PBEsol run on Zn3Cd2SSe4 (space group R3m) (remark: doubtful) finished: ε_s = 10.7
HSE06 run on thortveitite-type cobalt(II) pyroarsenate, at 10 gigapascals finished: calculated band gap = 3.74 eV
optB88-vdW run on lanthanum mononitride (LaN) (space group P63/mmc), at the lattice parameters of YN finished: calculated band gap = 0.00 eV
AM05 run on AgPt (space group Pm-3m) (remark: without LO-TO splitting) finished: highest Γ-point phonon frequency = 184 cm^-1
PET-OMat-S (machine-learned potential) run on Cu3RuY4 (space group P4/mmm) finished: heat of formation = -0.29 eV per atom
r²SCAN run on chalcopyrite copper aluminium disulphide, -1.5% isotropic strain within the (110) plane (remark: without LO-TO splitting) finished: highest Γ-point phonon frequency = 453 cm^-1; vs experimental value: unstrained CuAlS2 (I-42d): highest zone-centre phonon = 446 cm⁻¹ (single crystal, 300 K, Raman scattering)
r²SCAN run on AlRh3 (space group Pm-3m) finished: density of states within about 0.2 eV of the Fermi energy = 0.858 states/eV per atom, average Fermi velocity = 3.510 10⁵ m/s, polarization-averaged intraband plasma energy = 5.417 eV, bulk resistivity × MFP, directional mean = 8.031 10⁻¹⁶ Ω m²
SCAN+rVV10 run on VMoSe2Te2 (space group P3m1) finished: heat of formation = -0.52 eV per atom
HSE03 run on Ga9NAs8 (space group P31m) finished: calculated band gap = 0.23 eV
LDA run on L12 Ni3Mn, +1.6% biaxial (001) strain at constant perpendicular cell length finished: density of states within about 0.2 eV of the Fermi energy = 1.326 states/eV per atom, average Fermi velocity = 2.127 10⁵ m/s, spin polarisation near the Fermi level = 14.34 %, maximum local spin moment = 2.989 μB; vs experimental value: unstrained Ni3Mn (Pm-3m): ordered moment = 3.2 μB (for Mn, ordered alloy)
WC run on AlN (space group Fm-3m), +1% biaxial strain in the (001) plane finished: calculated band gap = 4.22 eV; vs experimental value: unstrained AlN (hexagonal, P63mc): band gap = 6.28 eV (0 K)
TASK run on Al2AsSb (space group Pmm2), at the lattice parameters of Ga2AsSb finished: calculated band gap = 1.45 eV
PBEsol run on CaHf2Pt3 (space group P4/mmm) finished: incompressibility = 120 GPa
PBEsol run on InCuNi2 (space group P4/mmm) finished: transverse acoustic velocity v_T in polycrystalline form = 2.727 km s⁻¹, Debye temperature Θ_D from the average sound velocity = 388.7 K
BEEF-vdW run on RhInSn (space group Ima2) finished: density of states within about 0.4 eV of the Fermi energy = 0.506 states/eV per atom, enthalpy of mixing ΔH_mix from the I4/mcm end members RhSn2 and RhIn2 = -0.831 meV atom⁻¹
PBEsol run on SnInAg2Sb2 (space group R3m), -2.25% [0001] uniaxial strain finished: mean atomic volume = 24.9 A^3/atom
r²SCAN run on In3MgBa2 (space group Cm), at 2 gigapascals finished: density of states within about 0.2 eV of the Fermi energy = 0.488 states/eV per atom
r²SCAN run on Sr2LiNa3O4 (space group Cm), +2% isotropic strain within the (100) plane finished: frequency of the lowest Γ-point optical mode (negative values denote imaginary frequencies) = 90.56 cm^-1, mean high-frequency relative permittivity = 3.116, direction-averaged n(0) = 1.765
LDA+SOC run on Ba4TeSeH4 (space group Cmmm) (remark: doubtful: it includes the strain energy of another functional's geometry) finished: enthalpy of mixing ΔH_mix from the I4/mmm end members Ba2TeH2 and Ba2SeH2 = 11.97 meV atom⁻¹
TPSS run on Ga2Se2Te (space group I41md), -4.5% biaxial strain in the (110) plane finished: calculated band gap = 1.58 eV
r²SCAN run on GaNi2La2 (space group Immm), at the lattice parameters of Y2Ni2Ga finished: density of states within about 0.2 eV of the Fermi energy = 0.672 states/eV per atom
AM05 run on Rb2BaPtO4 (space group I-4m2), on the lattice of K2BaPtO4 finished: density of states within about 0.2 eV of the Fermi energy = 1.272 states/eV per atom
PET-MAD-S 1.6 (machine-learned potential) run on disodium diselenide (NaSe) (space group Immm) finished: heat of formation = -0.93 eV per atom; vs experimental value: NaSe (P-62m): formation enthalpy = -46.4 kcal/mol (298 K)
PET-MAD-S 1.6+D3(BJ) (machine-learned potential) run on 4H-stannic sulfide (space group P63mc) finished: average lattice thermal conductivity at room temperature = 8.882 W/(m K), lattice contribution to the thermal conductivity normal to the c axis at room temperature = 12.79 W/(m K), phonon thermal conductivity along the c-axis at room temperature = 1.070 W/(m K), mean κ_lat of the monoisotopic crystal at room temperature = 9.088 W/(m K); vs experimental value: SnS2 (P-3m1): thermal conductivity = 3.45 W/(m K) (nanostructure, 16 nm, in the basal plane, 295 K, microfabricated thermoelectric measurement platform)